Calculated properties

* AgCuAs₂S₂ [Pmn2₁, orthorhombic], -1% uniaxial deformation along [100]: PBE+D3 atomic volume 21.1 Å3/atom
* zinc thioindate [Fd3̄m, cubic], -1.6% uniaxial deformation along [111]: LDA atomic volume 20.5 Å3/atom; vs lab value: unstrained ZnIn2S4 (Fd-3m): volume = 21.21 Å³/atom (diffraction)
* NaBiF₂Br₂ [P4mm, tetragonal], (001) plane strained biaxially by -1%: PBE atomic volume 20.1 Å3/atom
* Ru [Fm-3m]: AM05 atomic volume 13.3 Å3/atom; vs lab value: Ru (P63/mmc): volume = 13.57 Å³/atom (diffraction)
* stannite copper cadmium tin selenide [I4̄2m, tetragonal], at 2 gigapascals: LDA atomic volume 22.8 Å3/atom; vs lab value: Cu2CdSnSe4 (I-42m) at ambient pressure: volume = 24.26 Å³/atom (diffraction)
* wurtzite gallium(III) antimonide [P6₃mc, hexagonal]: r²SCAN atomic volume 28.8 Å3/atom
* CoNiSi₂Sb₂ [R3m, rhombohedral]: LDA atomic volume 16.4 Å3/atom
* rutile TiO2 [P42/mnm], -1.5% uniaxial strain along [001]: PBEsol atomic volume 10.3 Å3/atom; vs lab value: unstrained TiO2 (P42/mnm): volume = 10.41 Å³/atom (diffraction)